Computed values

PBE gives the (11-20) face of WC-type NbN (slab thickness = 7.4 Å) an average DOS within approximately ±0.2 eV of the Fermi level of 0.574 states/eV per atom. r2SCAN gives neutral antisite zinc on the manganese sublattice in MnZnS₂ (Cm, #8) (supercell size: 32 atoms, reference: pure elements) (remark: doubtful: it includes the strain energy of another functional's geometry) an energy of formation of 0.35 eV. PBE0@PBE gives Ba2SO5 (C2/m) a calculated VBM–CBM gap of 5.74 eV. HSE06@PBE predicts that the neutral germanium vacancy in Si₅C₄Ge (I-4, #82) (40-atom supercell) has a calculated maximum gap around the Fermi energy of 1.063 eV and a calculated occupied-unoccupied gap of 1.063 eV. PBEsol gives the (100) surface of Mn2CuSn (Ama2) (6.4 Å film) a mean NN distance of 2.590 Å, a slab thickness between the outermost nuclei of 4.754 Å and a shortest interatomic distance of 2.468 Å. HSE06 predicts that a sheet of PtSSe (remark: doubtful) has an ionization potential (IP) of 6.91 eV. PET-MAD-S 1.6 (machine-learned potential) predicts that the (100) surface of Nb2W2Mo (C2/m) (6.5 Å film) has an E_surf of 2.92 J/m². PET-OMat-S (machine-learned potential) gives the (110) face of Fe₂CoAu (Pmmm, #47) (slab thickness = 4.3 Å) an E_surf of 1.48 J/m². rVV10 gives YCu (Pm-3m) a VRH Poisson's ratio of 0.296, a polycrystalline longitudinal sound velocity of 4.462 km s⁻¹, a transverse elastic wave velocity in the polycrystal of 2.402 km s⁻¹ and a θ_D from the mean sound velocity of 288.7 K. When it is measured, the Poisson's ratio is 0.3 (from measured elastic constants). When YCu (Pnma) is measured, the Debye temperature is 260 K (calorimetric, calorimetry 2-80 K). LDA gives CoAgCu₂ (P3m1, #156) an average DOS within approximately ±0.4 eV of the Fermi level of 0.784 states/eV per atom, a spin polarization P close to the Fermi level of -53.31 % and a maximum site-projected spin moment of 1.601 Bohr magnetons. LDA gives a neutral W vacancy in WP (P-6m2) (36-atom cell, W-rich) (remark: doubtful: it includes the strain energy of another functional's geometry) an energy of formation of 1.46 eV. r2SCAN predicts that the (100) face of NiFe (C2/m, #12) (slab thickness = 12.2 Å) has an average DOS within approximately ±0.2 eV of the Fermi level of 0.785 states/eV per atom, a spin polarization P close to the Fermi level of -64.51 % and a maximum site-projected spin moment of 3.045 Bohr magnetons. revPBE predicts that the (11-20) surface of GaVC2 (P63mc) (4.9 Å film) has a work function Φ of 3.77 eV. PBE predicts that hafnium substituting for scandium in ScRu₃C (Pm-3m, #221) (Hf doping level: 12.5%) has a unit-cell parameter a of 4.076 Å, a ⟨d_NN⟩ (dopant site, 12-fold coordination) of 2.862 Å and a volume change per atom of -0.007 %. MACE-MPA-0 (machine-learned potential) predicts that Re2SbS2 (P21/m) has an enthalpy of formation of -0.18 eV atom⁻¹. PBE+D3(BJ) gives Al4SeS3 (P3m1) a unit-cell parameter a of 3.592 Å and a lattice parameter c of 15.87 Å. r2SCAN gives the (100) surface of D022 NbPd3 (I4/mmm) (5.8 Å film) a work function Φ of 4.57 eV. PBE predicts that the (010) face of TiTaSi₄ (Amm2, #38) (slab thickness = 7.1 Å) has an E_surf of 1.75 J/m². LDA predicts that the (11-20) surface of VMoN2 (P63/mmc) (5.6 Å film) has a work function Φ of 4.26 eV. PBEsol gives the (010) face of TaNbP₂ (Pc, #7) (slab thickness = 4.7 Å) an E_surf of 2.34 J/m². PBEsol predicts that the (010) face of RbInBr₄ (P2₁/c, #14) (slab thickness = 3.6 Å) has an E_surf of 0.17 J/m². PBE gives the (100) face of β-Sn (I4₁/amd, #141) (slab thickness = 14.8 Å) an E_surf of 0.40 J/m². Experimentally, Sn (I41/amd) has a mean surface energy of 0.673 J/m² (at melting point, in vacuum, zero creep). SCAN gives La₂Pt₃AuSn₂Si₂ (C2, #5) an average DOS within approximately ±0.4 eV of the Fermi level of 0.438 states/eV per atom. PET-OMat-S (machine-learned potential) predicts that the (110) face of VNiSi (F-43m, #216) (slab thickness = 7.8 Å) has an E_surf of 2.04 J/m².